Computed values

crystal, space group, system, functional, remark, result, experiment
Ir₅Pt₃, "P4/mmm, tetragonal", -, r2SCAN, -, min. optical phonon freq. at Γ (imag. as negative) 49.25 cm-1, -
ZrPt₂Ni, "P4/mmm, tetragonal", -, SCAN, -, computed energy band gap 0.00 eV, -
Cu2Ga3, P-3m1, +1.5% uniaxial strain along [0001], r2SCAN, -, mean atomic volume 15.0 Å^3/atom, -
CaCu₂SiS₂Se₂, "Fmm2, orthorhombic", -, r2SCAN, -, ΔH_f -0.92 eV/atom, -
NaLi₃Sr₂Te₄, "Cm, monoclinic", -, PET-MAD-S 1.6 (machine-learned potential), -, mean atomic volume 30.2 Å^3/atom, -
NbMoRhAl₅, "Pmm2, orthorhombic", -, HSE06, doubtful: it includes the strain energy of another functional's geometry, ΔH_f -0.49 eV/atom, -
Ni2CuGa, P4/mmm, -, HSE12s, -, min. optical phonon freq. at Γ (imag. as negative) 136.4 cm-1, -
SrPdF₆, "Fm3̄m, cubic", "+3% biaxial strain in the (001) plane, other dimensions held", HSE06, -, computed E_g^dir 4.417 eV; E_strain 11.20 meV/atom; ⟨σ_∥⟩ (tension positive) 3.182 GPa, -
TaSnSe₂, "P6̄m2, hexagonal", "-2.25% uniaxial strain along [1-100], other dimensions held", PBEsol, without LO-TO splitting, highest Γ-point phonon frequency 287 cm-1, -
wurtzite ZnS, -, +6.75% shear strain between [1-100] and [0001], r2SCAN, without LO-TO splitting, highest Γ-point phonon frequency 339 cm-1, unstrained ZnS (F-43m): highest zone-centre phonon 277 cm⁻¹ (Raman scattering at room temperature)
LaEr₂In₃, "P4/mmm, tetragonal", -, PBEsol, -, magnetic moment 0.83 μ_B/atom, -
Au2Ga2P2SbAs, P2, -, PET-OMAD-S (machine-learned potential), -, shear modulus (VRH average) 18.48 GPa; VRH-averaged elastic modulus E 51.11 GPa; Poisson's ratio from the Hill-averaged bulk and shear moduli 0.383; longitudinal wave velocity of the polycrystalline aggregate 3.636 km/s; polycrystalline transverse sound velocity 1.586 km/s; Debye characteristic temperature from elastic data 189.2 K, -
ordered Sn₀.₂Ge₀.₈, "R3m, rhombohedral", -, SOGGA, -, density of states N(E) averaged over approximately E_F ± 0.2 eV 0.053 states/eV per atom, -
MgZnPbSnS₄, "P2/m, monoclinic", -, PBEsol0, doubtful: it includes the strain energy of another functional's geometry, energy relative to the composition-weighted average of Mg₂PbSnS₄ and Zn₂PbSnS₄ in their P2/m forms 4.925 meV/atom, -
HfRuI₆, "P3̄1m, trigonal", +0.75% biaxial strain in the (0001) plane, PET-MAD-S 1.6+D3(BJ) (machine-learned potential), -, mean atomic volume 35.3 Å^3/atom, -
Ni₃Sb, "I4/mmm, tetragonal", -, HISS, doubtful: it relaxed to a cell whose proportions differ from the given one's by over 8%, mean atomic volume 12.3 Å^3/atom, Ni3Sb (Pmmn): volume 13.02 Å³/atom (diffraction)
CaTlSCl, "R3m, rhombohedral", -, optPBE-vdW, -, hole effective mass m_h* harmonically averaged over directions 0.759 m_0, -
IrAl₅, "I4/mcm, tetragonal", -, TM, -, density of states N(E) averaged over approximately E_F ± 0.4 eV 0.318 states/eV per atom, -
RbNaS, "P4/nmm, tetragonal", -, HSE06, -, computed E_g^dir 3.438 eV, -
CaVZnF₆, "P312, trigonal", "+3.6% biaxial strain in the (0001) plane, other dimensions held", r2SCAN, -, magnetic moment 0.33 μ_B/atom, -
PtRh₃, "P4/mmm, tetragonal", -, TPSS, -, density of states N(E) averaged over approximately E_F ± 0.2 eV 1.381 states/eV per atom; average band velocity magnitude at E_F 4.036 10⁵ m/s, -
CdO₂, "Pa3̄, cubic", on the lattice of ZnO2, PBEsol, -, computed E_g^dir 1.918 eV, -
half-Heusler HfPtGe, "F4̄3m, cubic", -, PBEsol, -, hole effective mass m_h* harmonically averaged over directions 0.317 m_0; shear modulus (VRH average) 65.77 GPa; VRH-averaged elastic modulus E 174.1 GPa; elastic stiffness constant C11 227.3 GPa; elastic stiffness constant C12 132.9 GPa, -
Ba₂OsBiO₆, "R3̄, rhombohedral", at 1.5 GPa, SevenNet-l3i5+D3(BJ) (machine-learned potential), not the ground state, mean atomic volume 15.3 Å^3/atom, -